Calculations on Co2Fe5Ni5 in C2/m with MACE-MPA-0 (machine-learned potential) yield a B0 of 174 GPa. With PBEsol+SOC, we obtain for Al3MnNi2 in P4/mmm a net magnetic moment μ of 0.00 Bohr magnetons per atom. Calculations on Cl6CsV in F-43m with HSE yield a B0 of 5 GPa. In experiments on CrB2 (P6/mmm), the ordered moment is 0.5 μB (for Cr, in a cycloidal order, by neutron scattering, on a very thin sample). With vdW-DF2, we obtain for AlB2-type chromium diboride a DOS within ~0.2 eV of EF of 0.710 states/eV per atom, an average Fermi velocity of 2.983 10⁵ m/s, a degree of spin polarisation around EF of 34.28 % and a maximum local spin moment of 1.104 μ_B. With HSE, we obtain for AuH2LiS2 in Pm (under 9 GPa) a theoretical direct band gap of 1.989 eV. With PET-OMat-S (machine-learned potential), we obtain for Ge3Se5Sn3Te in P4mm (biaxial ε∥ = -1.6%, (001) plane) an energy difference ΔE with respect to the unstrained lattice of 5.716 meV per atom and an average in-plane stress (tensile positive) of -2.237 GPa. With HSE, we obtain for Al2Fe2Y in I4/mmm (ferromagnetic) (remark: doubtful: the cell isn't fully relaxed) a formation energy of -0.02 eV/atom. Calculations on Co7V in P-6m2 with GGA-PBEsol (remark: doubtful) yield an atomic volume of 10.5 A^3/atom.